Calculated properties

Cu2O (space group Pn-3m) (-3% uniaxial strain along [111]) was studied in PBEsol, where its average volume per atom equals 12.6 Å³/atom. When unstrained Cu2O (Pn-3m) is measured, the volume is 12.96 Å³/atom (diffraction).

Within PBE, NiAs-type MoN (space group P63/mmc) (+0.75% uniaxial strain along [0001]) is found to have an average volume per atom of 10.1 Å³/atom. Experimentally, unstrained MoN (P63mc) has a volume of 10.01 Å³/atom (diffraction).

Within SevenNet-l3i5 (machine-learned potential), YAl2Si2 (space group P-3m1) is found to have an average volume per atom of 20.2 Å³/atom. When it is measured, the volume is 20.06 Å³/atom (diffraction).

Within r2SCAN, Nb2TiWO8 (space group Cm) is found to have an average volume per atom of 12.7 Å³/atom.

Co2Ni2Cu (space group R3m) (+0.75% biaxial strain in the (0001) plane) was studied in PET-OMat-S (machine-learned potential), where its average volume per atom equals 11.1 Å³/atom.

Within PET-OMat-S (machine-learned potential), Ni3Cu3Sn2 (space group Pmm2) (at 2 GPa) is found to have an average volume per atom of 13.4 Å³/atom.

MoSSe (space group P-6m2) (+2.4% biaxial strain in the (0001) plane) was studied in PBE+D3(BJ), where its average volume per atom equals 19.1 Å³/atom.

Within PBE, PdSn4 (space group Ccce) (-0.5% uniaxial strain along [001]) is found to have an average volume per atom of 25.6 Å³/atom. When unstrained PdSn4 (Ccce) is measured, the volume is 23.55 Å³/atom (diffraction).

Within LDA, ReSTe (space group R3m) (at 2 GPa) is found to have an average volume per atom of 19.1 Å³/atom. Measurements on ReSTe (F-43m) at ambient pressure find a volume of 21.19 Å³/atom (diffraction).

Al3P2As (space group P3m1) was studied in GFN1-xTB (tight binding), where its average volume per atom equals 21.5 Å³/atom.

Within r2SCAN, Pb2CuTeO6 (space group I4/m) (-1% biaxial strain in the (001) plane) is found to have an average volume per atom of 12.9 Å³/atom.

Within PBE, cubic CsGeBr3 (space group Pm-3m) is found to have an average volume per atom of 35.6 Å³/atom.

Li2TaNbO6 (space group C2) was studied in SevenNet-l3i5 (machine-learned potential), where its average volume per atom equals 12.7 Å³/atom.

Ruddlesden-Popper Ba2ZrO4 (space group I4/mmm) was studied in WC, where its average volume per atom equals 16.7 Å³/atom. Experiment gives it a volume of 17.16 Å³/atom (diffraction).

Within r2SCAN, rutile SnO2 (-0.75% biaxial strain in the (110) plane) is found to have an average volume per atom of 12.0 Å³/atom. When unstrained SnO2 (P42/mnm) is measured, the volume is 11.91 Å³/atom (diffraction).

Within r2SCAN, Sn4GeSi3 (space group Pmm2) (-1.2% biaxial strain in the (010) plane) is found to have an average volume per atom of 27.0 Å³/atom.